Calculated properties

MACE-MPA-0 (machine-learned potential) predicts that ordered Sc0.5In0.5N [P-3m1] has a shear modulus (VRH average) of 107.6 GPa, an isotropic Young's modulus in the Voigt–Reuss–Hill (VRH) scheme of 266.2 GPa, an elastic stiffness coefficient c11 of 341.5 GPa, an elastic stiffness coefficient c12 of 101.5 GPa, an elastic stiffness coefficient c13 of 81.47 GPa and an elastic stiffness coefficient c33 of 308.6 GPa.
rSCAN predicts that cubic SrTiO3 [Pm-3m] has an average volume per atom of 11.9 Å3/atom. When it is measured, the volume is 11.91 Å³/atom (diffraction).
DFT (r2SCAN) predicts that KSn2AsBr2 [P-6m2] (under +3.6% shear between [0001] and [11-20]) has a calculated VBM–CBM gap of 0.00 eV.
PET-OMat-S (machine-learned potential) predicts that W2CoNiSi8 [P2/m] has an average volume per atom of 14.4 Å3/atom.
PET-OMat-S (machine-learned potential) gives ZrTiPb2 [Pmma] (+1% uniaxial strain along [100]) a strain energy per atom of 0.197 meV atom⁻¹ and a uniaxial stress (tension positive) of 0.268 GPa.
DFT (r2SCAN) gives CoPd3 [P4/mmm] (8 GPa) a mean density of states in a window of roughly ±0.2 eV centred on EF of 0.828 states/eV per atom, a mean Fermi velocity ⟨vF⟩ of 4.498 10⁵ m/s, a spin polarization near the Fermi level of -61.99 % and a largest atomic spin magnetic moment of 2.171 μB. In experiments on CoPd3 (alloy, Fm-3m) at ambient pressure, the ordered moment is 2 μB (for Co, neutron diffuse scattering).
PET-OMat-S (machine-learned potential) predicts that RhCuAl2 [P4/mmm] (remark: without LO-TO splitting) has a highest Γ-point phonon frequency of 345 cm^-1.
PET-MAD-S 1.6 (machine-learned potential) gives ordered Ba0.5Sr0.5Ge3 [Fm-3m] a lowest optical phonon frequency at Γ (imaginary shown as negative) of -166.1 cm^-1.
MACE-MPA-0 (machine-learned potential) predicts that MgCdSn2O6 [R3] (remark: without LO-TO splitting) has a highest Γ-point phonon frequency of 601 cm^-1.
PBE+D3 gives wurtzite BP a mean high-frequency relative permittivity of 9.061. Measurements on BP (F-43m) find an electronic permittivity of 7.8 (300 K).
DFT (PBEsol) predicts that RbBiF6 [R-3] has an average volume per atom of 17.5 Å3/atom. Experiment gives it a volume of 16.93 Å³/atom (diffraction).
MACE-MPA-0 (machine-learned potential) gives BaMn2Sb2 [I4/mmm] (-1.2% uniaxial strain along [110]) (remark: not the ground state) an average volume per atom of 26.1 Å3/atom.
PET-MAD-S 1.6 (machine-learned potential) gives Sr2ZrNbO6 [P4/mmm] (12 GPa) an average volume per atom of 12.9 Å3/atom.
GW (G₀W₀@PBE) predicts that HfSSe [P3m1] (under +4.5% shear between [1-100] and [11-20]) has a calculated VBM–CBM gap of 1.03 eV.
DFT (PBEsol) predicts that ordered Hf0.5Zr0.5C [R-3m] (+2% biaxial strain parallel to (0001), zero out-of-plane strain) (remark: without LO-TO splitting) has a highest Γ-point phonon frequency of 651 cm^-1.
DFT (PBEsol) predicts that InAlO3 [C2/m] (+1.5% uniaxial strain along [001]) has a calculated VBM–CBM gap of 2.41 eV.